r²SCAN gives As4 B1 In5 Sb2 in P3m1, no. 156 a volume of 28.4 Å³ per atom.

PBEsol gives the palladium gallium sulfide Pd₂GaS₃ in Cm, no. 8 a density of states within about 0.4 eV of the Fermi level of 0.345 states/eV per atom.

HSE06 gives the manganese cobalt boride MnCoB₂ in Pmc2₁, no. 26 (at 6 gigapascals) (remark: doubtful: the cell isn't fully relaxed) a net moment of 1.16 μB per atom. Measurements on Co0.5Mn0.5B (alloy, Pnma) at ambient pressure find a saturation moment per atom of 0.4245 μB (VSM).

MS2 predicts that Sc₂HfPd intermetallic in P4/mmm, no. 123 has a density of states within about 0.2 eV of the Fermi level of 1.123 states/eV per atom and a mean Fermi velocity of 2.924 10⁵ m/s.

r²SCAN gives Y4NiGa3 in Imm2 a density of states within about 0.2 eV of the Fermi level of 0.746 states/eV per atom.

vdW-DF-cx gives V₈Zn intermetallic in I4/mmm, no. 139 a density of states within about 0.2 eV of the Fermi level of 1.200 states/eV per atom.

HSE06 predicts that Cu2CdSnTe4 in I-42m has a theoretical smallest direct gap of 0.665 eV.

PBEsol gives the chromium gallium fluoride CrGaF₆ in P3, no. 143 an energy of formation of -2.60 eV per atom.

HSE06 predicts that the cesium rhodium fluoride Cs₂RhF₆ in P3̄m1, no. 164 has a volume of 19.5 Å³ per atom.

r²SCAN gives Cu2SO3 in P21/c a mean electron mass of 1.89 electron masses.

r²SCAN predicts that the copper gold sulfide Cu₃AuS₂ in R32, no. 155 (uniaxial strain ε = +3% along [0001]) has a mean electron mass of 0.69 electron masses.

r²SCAN predicts that C1 La2 Mn2 Si2 in C2/m, no. 12 has a theoretical band gap of 0.00 eV.

r²SCAN predicts that ordered In₀.₄Ga₀.₆P₀.₈As₀.₂ in Cm, no. 8 (at 6 gigapascals) has a volume of 21.3 Å³ per atom.

PET-MAD-S 1.6 (machine-learned potential) gives the yttrium sodium tin sulfide YNaSn₂S₄ in P2/m, no. 10 a volume of 23.6 Å³ per atom.

r²SCAN predicts that UPt₄Cu intermetallic in F4̄3m, no. 216 (remark: doubtful: the cells may be in different spin or electronic states, so their differences needn't come from the stated change) has an energy of formation of -0.49 eV per atom.

SevenNet-l3i5 (machine-learned potential) predicts that Cd1 Li2 S2 Se2 Si1 in Pm, no. 6 has an energy of formation of -0.90 eV per atom.

PBEsol gives Al1 Ba1 Ge1 H1 in P3m1, no. 156 a volume of 20.6 Å³ per atom. In the lab, Al1 Ba1 Ge1 H1 (P3m1) shows a volume of 21.32 Å³/atom (300 K, diffraction).

SevenNet-l3i5 (machine-learned potential) gives MnNi₆Hg intermetallic in P4/mmm, no. 123 a bulk modulus of 149 GPa.

MACE-MPA-0 (machine-learned potential) gives Au₈Zn₂In intermetallic in C2/m, no. 12 (remark: without LO-TO splitting) a top optical phonon of 148 cm⁻¹.

PBEsol gives the cadmium beryllium sulfide Cd₄BeS₅ in I4̄m2, no. 119 (remark: without LO-TO splitting) a top optical phonon of 499 cm⁻¹.

PBEsol predicts that the silver hafnium tungsten oxide Ag₂HfWO₆ in Fm3̄m, no. 225 has a mean electron mass of 0.33 electron masses.

PBEsol predicts that Ag2 Ba1 S2 Se1 Sn1 Te1 in P1, no. 1 has a lattice constant a of 6.448 Å, a lattice constant b of 6.553 Å, a lattice constant c of 6.632 Å, a density of 5.706 g/cm³ and a mean distance to the nearest neighbour of 2.589 Å.

AM05 predicts that Bi₂Ir₂O₇ pyrochlore (biaxial ε∥ = +1.5%, (111) plane) has a reflectance at 589 nm of 18.48 %, a refractive index at 589 nm of 2.451, an extinction coefficient at 589 nm of 0.343, a refractive index at 193 nm of 1.708 and an extinction coefficient at 193 nm of 1.611.

HSE06 gives ordered In₀.₆Al₀.₂Ga₀.₂P₀.₄As₀.₆ in Pm, no. 6 (uniaxial strain ε = -2.4% along [001]) a lattice constant a of 7.177 Å, a lattice constant b of 4.164 Å, a lattice constant c of 16.70 Å, a density of 4.884 g/cm³, a mean distance to the nearest neighbour of 2.481 Å and a shortest distance from Al to its first shell of neighbours of 2.418 Å.

OFR2 predicts that Ru₃Co₂Al₅ intermetallic in R3̄m, no. 166 has a volume of 12.5 Å³ per atom.

PBEsol predicts that Rh3AgCu2Al2 in Pmmm has a volume of 13.2 Å³ per atom.

PBEsol predicts that Ni4Cu3 in I4/mmm (+1.5% biaxial strain in the (001) plane) has a net moment of 0.24 μB per atom.

PBEsol+DMFT predicts that the titanium cobalt sulfide Ti₆CoS₂ in P6̄2m, no. 189 has a largest lasting moment of a d shell in the paramagnet of 0.153 μB, a largest instantaneous moment of a d shell of 1.630 μB and a mass enhancement of the quasiparticles of 1.214.

PBEsol+DMFT predicts that MoCo4Ga3 in I4/mmm has a largest lasting moment of a d shell in the paramagnet of 0.439 μB, a largest instantaneous moment of a d shell of 1.720 μB and a mass enhancement of the quasiparticles of 1.772.

HSE06+D3 gives C₂H₄N₂O₂ in P2₁/c, no. 14 a theoretical smallest direct gap of 4.947 eV and a hole mass (harmonic mean over directions) of 2.469 m_e.

r²SCAN predicts that ordered K₀.₇₅Na₀.₂₅Cl₂F in I4/mmm, no. 139 has a hole mass (harmonic mean over directions) of 2.016 m_e.

r2SCAN0 predicts that the sodium oxide Na₂O in Fd3̄m, no. 227 (+2% (111) biaxial strain, out-of-plane dimension fixed) has a theoretical smallest direct gap of 3.192 eV, an energy relative to the unstrained cell of 4.079 meV/atom and a mean in-plane stress, positive in tension of 0.751 GPa.